First-principles data

Calculations on Pb2SnTiO6 (Pmm2) with MACE-MPA-0 (machine-learned potential) (remark: without LO-TO splitting) yield a highest Γ-point phonon frequency of 681 cm⁻¹. Calculations on PbCo3Ti3Si2 (P-62m, #189) with MACE-MPA-0 (machine-learned potential) (remark: without LO-TO splitting) yield a highest Γ-point phonon frequency of 398 cm⁻¹. With optB88-vdW, we obtain for TaN (P6_3/mmc, #194) (remark: without LO-TO splitting) a highest Γ-point phonon frequency of 513 cm⁻¹. With PET-OMAD-S (machine-learned potential), we obtain for SnIn3Ag3Sb (Pm, #6) (remark: without LO-TO splitting) a highest Γ-point phonon frequency of 155 cm⁻¹. Calculations on GaInS2 (P-6m2, #187) with PBE+D4 (remark: without LO-TO splitting) yield a highest Γ-point phonon frequency of 329 cm⁻¹. With MACE-MPA-0 (machine-learned potential), we obtain for ZnCdMg2S4 (Cm, #8) (remark: without LO-TO splitting) a highest Γ-point phonon frequency of 333 cm⁻¹. Calculations on SnO2 (P6222) with DFT (PBEsol) (remark: without LO-TO splitting) yield a highest Γ-point phonon frequency of 880 cm⁻¹. Experiment gives SnO2 (rutile, P42/mnm) a highest zone-centre phonon of 776 cm⁻¹ (single crystal, B2g, Raman). Calculations on Lu2S2Se (P-3m1, #164) with PBE+D3(BJ) (remark: without LO-TO splitting) yield a highest Γ-point phonon frequency of 293 cm⁻¹. With DFT (PBE), we obtain for ZrSiS (P4/nmm) (-0.8% uniaxial strain along [100]) (remark: without LO-TO splitting) a highest Γ-point phonon frequency of 350 cm⁻¹. Experiment gives unstrained ZrSiS (tetragonal PbFCl-type, P4/nmm) a highest zone-centre phonon of 347 cm⁻¹ (single crystal, 300 K, Raman spectroscopy). With DFT (PBEsol), we obtain for TlNaBa2I6 (P4/mmm) (remark: without LO-TO splitting) a highest Γ-point phonon frequency of 133 cm⁻¹. With MACE-MPA-0+D3(BJ) (machine-learned potential), we obtain for SnSi4C5 (P3m1) (+0.5% biaxial strain in the (11-20) plane) (remark: without LO-TO splitting) a highest Γ-point phonon frequency of 836 cm⁻¹. With SevenNet-0 (machine-learned potential), we obtain for Ta3HfC4 (Pm-3m, #221) (remark: without LO-TO splitting) a highest Γ-point phonon frequency of 591 cm⁻¹. With DFT (PBEsol), we obtain for SiGe (P3m1, #156) (remark: without LO-TO splitting) a highest Γ-point phonon frequency of 469 cm⁻¹. In experiments on Si0.5Ge0.5 (diamond-type random alloy, Fd-3m), the highest zone-centre phonon is 490 cm⁻¹ (film, 300 K, Raman scattering). Calculations on half-Heusler CoZrAs with DFT-LDA (remark: without LO-TO splitting) yield a highest Γ-point phonon frequency of 264 cm⁻¹. With SevenNet-0+D3(BJ) (machine-learned potential), we obtain for MoWSe4 (P-6m2, #187) (biaxial ε∥ = +3.6%, (0001) plane) (remark: without LO-TO splitting) a highest Γ-point phonon frequency of 326 cm⁻¹. With SevenNet-0 (machine-learned potential), we obtain for delafossite RhCuO2 (biaxial ε∥ = -1.5%, (0001) plane) (remark: without LO-TO splitting) a highest Γ-point phonon frequency of 584 cm⁻¹. With optB88-vdW, we obtain for hcp Ir (P63/mmc) (remark: without LO-TO splitting) a highest Γ-point phonon frequency of 193 cm⁻¹. Calculations on hexagonal ReB2 (P6_3/mmc, #194) (ε_[1-100] = +2%, uniaxial) with PET-OMat-S (machine-learned potential) (remark: without LO-TO splitting) yield a highest Γ-point phonon frequency of 766 cm⁻¹. With PET-OMat-S (machine-learned potential), we obtain for InGa4N5 (R-3m, #166) (remark: without LO-TO splitting) a highest Γ-point phonon frequency of 590 cm⁻¹. Calculations on SnMg4SiO8 (P3m1, #156) with DFT (PBEsol) (remark: without LO-TO splitting) yield a highest Γ-point phonon frequency of 892 cm⁻¹. With PET-OMAD-S+D3(BJ) (machine-learned potential), we obtain for hexagonal CdSe (remark: without LO-TO splitting) a highest Γ-point phonon frequency of 195 cm⁻¹. With SevenNet-l3i5 (machine-learned potential), we obtain for BiSbTe3 (Immm) (remark: without LO-TO splitting) a highest Γ-point phonon frequency of 122 cm⁻¹. As measured, BiSbTe3 (alloy, R-3m) has a highest zone-centre phonon of 155.5 cm⁻¹ (Raman). Calculations on B4N3P (P-6m2, #187) with MACE-MPA-0+D3(BJ) (machine-learned potential) (remark: without LO-TO splitting) yield a highest Γ-point phonon frequency of 1605 cm⁻¹. With PET-MAD-S 1.6+D3(BJ) (machine-learned potential), we obtain for CdCaF4 (P4/nmm, #129) (remark: without LO-TO splitting) a highest Γ-point phonon frequency of 481 cm⁻¹. Calculations on Al3PNSb (P3m1, #156) with DFT (PBE) (remark: without LO-TO splitting) yield a highest Γ-point phonon frequency of 677 cm⁻¹. Calculations on ZnTe (F-43m) with DFT-LDA (remark: without LO-TO splitting) yield a highest Γ-point phonon frequency of 194 cm⁻¹. Experiment gives ZnTe (F-43m) a highest zone-centre phonon of 177 cm⁻¹ (zinc blende, single crystal, 300 K, off-resonance Raman). With SevenNet-0 (machine-learned potential), we obtain for CuSbOS (R3m, #160) (under an applied pressure of 4 GPa) (remark: without LO-TO splitting) a highest Γ-point phonon frequency of 272 cm⁻¹. Calculations on fluorite-type PtSn2 (Fm-3m) with revPBE (remark: without LO-TO splitting) yield a highest Γ-point phonon frequency of 139 cm⁻¹. Calculations on Zr2PbSnO6 (Pmm2, #25) with DFT-LDA (remark: without LO-TO splitting) yield a highest Γ-point phonon frequency of 729 cm⁻¹. Calculations on In2ZnCe2Li (P-6m2, #187) with PET-OMat-S (machine-learned potential) (remark: without LO-TO splitting) yield a highest Γ-point phonon frequency of 326 cm⁻¹. Calculations on BaSe (Fm-3m, #225) (keeping the BaS lattice) with r2SCAN meta-GGA (remark: without LO-TO splitting) yield a highest Γ-point phonon frequency of 132 cm⁻¹. Measurements on unstrained BaSe (Fm-3m) find a highest zone-centre phonon of 100 cm⁻¹ (infrared reflection TO mode). With DFT (PBEsol), we obtain for InLiO2 (R-3m, #166) (ε_[0001] = -0.75%, uniaxial) (remark: without LO-TO splitting) a highest Γ-point phonon frequency of 486 cm⁻¹.